Calculated properties

When Pd₄Pt₂Si₃ [Amm2] is calculated with r2SCAN, the volume is 14.4 Å3/atom.
When LaTiTaO6 [Pna21] (-0.75% biaxial strain in the (001) plane) is calculated with PBE, the volume is 12.7 Å3/atom.
When LaAsTe [Pnma] (+3.6% biaxial strain in the (001) plane) is calculated with PET-OMat-S (machine-learned potential), the volume is 30.3 Å3/atom. In the lab, unstrained LaAsTe (Pnma) shows a volume of 28.05 Å³/atom (153 K, diffraction).
We ran PET-OMAD-S (machine-learned potential) on dhcp Cu and found that its volume is 11.3 Å3/atom. Measurements on Cu (Fm-3m) find a volume of 11.60 Å³/atom (diffraction).
When TaN [I4₁md] ((001) biaxial strain, ε = -2%) is calculated with r2SCAN, the volume is 10.5 Å3/atom. When unstrained TaN (P6/mmm) is measured, the volume is 11.28 Å³/atom (diffraction).
We ran PBE on ordered Cd₀.₅Hg₀.₅S [P4/mmm] and found that its volume is 21.2 Å3/atom.
We ran LDA on MgGeF₄ [Pmn2₁] and found that its volume is 10.9 Å3/atom.
When CsCl-type CoAl (under an applied pressure of 15 GPa) is calculated with PBE, the volume is 10.8 Å3/atom.
We ran MACE-MPA-0 (machine-learned potential) on ordered HTa₀.₅Nb₀.₅O₃ [R-3] and found that its volume is 9.3 Å3/atom.
We ran WC on HgZn3S2Se2 [Amm2] (+2% biaxial strain in the (010) plane) and found that its volume is 23.4 Å3/atom.
When YSc4AlN6 [P4mm] (-2% biaxial strain in the (001) plane) is calculated with MACE-MPA-0 (machine-learned potential), the volume is 11.6 Å3/atom.
When ordered Mg₀.₅Zn₀.₅O [P3m1] (under an applied pressure of 5 GPa) is calculated with rigid-ion Morse (force field), the volume is 11.4 Å3/atom.
When AuHgGe8 [C222] is calculated with AM05, the volume is 19.6 Å3/atom.
We ran PET-MAD-S 1.6 (machine-learned potential) on CoNiSi₄ [R-3m] (uniaxially strained by -1.6% along [0001]) and found that its volume is 12.5 Å3/atom.
When InGa3AlN5 [Cm] (+2% uniaxial strain along [100]) is calculated with GFN1-xTB (tight binding), the volume is 13.7 Å3/atom.
When ZnMnS₂ [R3m] is calculated with LDA (remark: not the ground state), the volume is 19.5 Å3/atom.
When rock salt CaSe [Fm-3m] is calculated with SevenNet-l3i5 (machine-learned potential), the volume is 26.6 Å3/atom.
When Ga₂S₃ [P-3m1] is calculated with PBE+D3(BJ), the volume is 18.9 Å3/atom. As measured, Ga2S3 (Cc) has a volume of 21.34 Å³/atom (294 K, diffraction).
When CuPt-ordered Ga₀.₅Al₀.₅As [R3m] ((0001) biaxial strain, ε = +2%) is calculated with PBE+D3(BJ), the volume is 23.6 Å3/atom.
We ran LDA on In2BP2Sb [I4mm] and found that its volume is 22.8 Å3/atom.
We ran PBEsol on ordered LiTa₀.₅Nb₀.₅O₃ [R-3] ((0001) biaxial strain, ε = +3%) and found that its volume is 11.0 Å3/atom.
When GeZrO₃ [Pm-3m] (under an applied pressure of 6 GPa) is calculated with PET-OMat-S (machine-learned potential), the volume is 13.6 Å3/atom.
We ran PBE+D3(BJ) on AgLiS [Cmcm] and found that its volume is 17.6 Å3/atom.
We ran rev-vdW-DF2 on Pb₃SnS₄ [P4mm] and found that its volume is 25.7 Å3/atom.